DFT results

Task: estimate the r2SCAN+rVV10 result for the Ni-Cu-Sn compound Ni<sub>2</sub>CuSn (F-43m, No. 216) (external pressure of 3 GPa).
Answer: average volume per atom 12.7 Å^3/atom
When Ni2CuSn (Fm-3m) at ambient pressure is measured, the volume is 13.05 Å³/atom (diffraction).

Task: estimate the MACE-MPA-0 (machine-learned potential) result for FeNiB (Fmmm) (-1.5% biaxial strain in the (100) plane).
Answer: average volume per atom 8.8 Å^3/atom

Task: estimate the PET-OMat-S (machine-learned potential) result for the Mn-Co-Ni compound Mn<sub>2</sub>Co<sub>5</sub>Ni (P4/mmm, No. 123).
Answer: average volume per atom 10.8 Å^3/atom

Task: estimate the PBE result for Ca2PbO4 (Pbam).
Answer: average volume per atom 14.3 Å^3/atom
In the lab, it shows a volume of 13.73 Å³/atom (diffraction).

Q: What does MACE-MPA-0 (machine-learned potential) give for K<sub>6</sub>Si<sub>2</sub>O<sub>7</sub> (P2<sub>1</sub>/c, No. 14)?
A: The average volume per atom is 17.8 Å^3/atom.
Experiment gives it a volume of 17.05 Å³/atom (diffraction).

Task: estimate the PBE result for SrGaAl2Si (P-3m1) (+1% uniaxial strain along [1-100]).
Answer: average volume per atom 23.6 Å^3/atom

Q: What does PBE+D3 give for ordered Sn<sub>0.5</sub>Ge<sub>0.5</sub>O<sub>2</sub> (Cmmm, No. 65)?
A: The average volume per atom is 11.2 Å^3/atom.

Q: What does LDA give for PbSnPAs (R3m, No. 160)?
A: The average volume per atom is 30.5 Å^3/atom.

Task: estimate the PBE+D3(BJ) result for In4AsSb3 (P-4m2).
Answer: average volume per atom 33.7 Å^3/atom

Task: estimate the PBE result for the mercury zinc telluride Hg<sub>2</sub>ZnTe<sub>3</sub> (C2, No. 5) (ε<sub>biax</sub> = +1% in the (001) plane).
Answer: average volume per atom 32.3 Å^3/atom

Task: estimate the Tersoff (force field) result for ordered Si<sub>0.0625</sub>Ge<sub>0.9375</sub> (P3m1, No. 156) (ε<sub>biax</sub> = +1% in the (0001) plane).
Answer: average volume per atom 22.8 Å^3/atom

Task: estimate the PBEsol result for As<sub>3</sub>Sb (Pm, No. 6).
Answer: average volume per atom 23.3 Å^3/atom

Q: What does PET-OMat-S (machine-learned potential) give for In<sub>5</sub>NAs<sub>4</sub> (R3m, No. 160)?
A: The average volume per atom is 26.8 Å^3/atom.

Task: estimate the PBEsol result for cubic antiperovskite Ca<sub>3</sub>PbO.
Answer: average volume per atom 22.2 Å^3/atom
Measurements on it find a volume of 22.77 Å³/atom (diffraction).

Task: estimate the PBE result for ordered Ga<sub>0.25</sub>Al<sub>0.75</sub>N (P-43m, No. 215) (ε<sub>biax</sub> = -2% in the (001) plane).
Answer: average volume per atom 10.7 Å^3/atom

Task: estimate the PBEsol result for the Mo-Ga compound MoGa<sub>4</sub> (Immm, No. 71).
Answer: average volume per atom 16.8 Å^3/atom

Q: What does PBE give for ordered Sn<sub>0.25</sub>Ge<sub>0.25</sub>Si<sub>0.5</sub>O<sub>2</sub> (Cmm2, No. 35)?
A: The average volume per atom is 9.6 Å^3/atom.

Task: estimate the PBEsol result for Hg<sub>2</sub>GeSe<sub>4</sub> (I-4, No. 82).
Answer: average volume per atom 26.1 Å^3/atom
Measurements on it find a volume of 25.87 Å³/atom (150 K, diffraction).

Task: estimate the PBE result for the Ni-W compound NiW<sub>2</sub> (Fm-3m, No. 225).
Answer: average volume per atom 16.1 Å^3/atom

Q: What does r²SCAN give for CsKAgSbCl<sub>6</sub> (F-43m, No. 216)?
A: The average volume per atom is 30.1 Å^3/atom.

Q: What does MACE-MPA-0 (machine-learned potential) give for Mg4Zn3O7 (R-3m) (-1.2% biaxial strain in the (0001) plane)?
A: The average volume per atom is 9.7 Å^3/atom.

Task: estimate the PBEsol result for Ti<sub>3</sub>C<sub>2</sub>Ge MAX phase (ε<sub>biax</sub> = -0.75% in the (0001) plane).
Answer: average volume per atom 11.9 Å^3/atom

Task: estimate the PET-MAD-S 1.6+D3(BJ) (machine-learned potential) result for β-cadmium indium selenide (I-4, No. 82).
Answer: average volume per atom 28.5 Å^3/atom

Task: estimate the MACE-MPA-0 (machine-learned potential) result for MgNi4S6 (R-3).
Answer: average volume per atom 15.0 Å^3/atom